1. tausonite (strontium titanate), +1% uniaxial strain along [001]: vdW-DF (remark: without LO-TO splitting) ω_max(Γ) 495 cm-1 [lab value: unstrained SrTiO3 (cubic perovskite, Pm-3m): highest zone-centre phonon 546.1 cm⁻¹ (single crystal, 300 K, FTIR reflectivity)]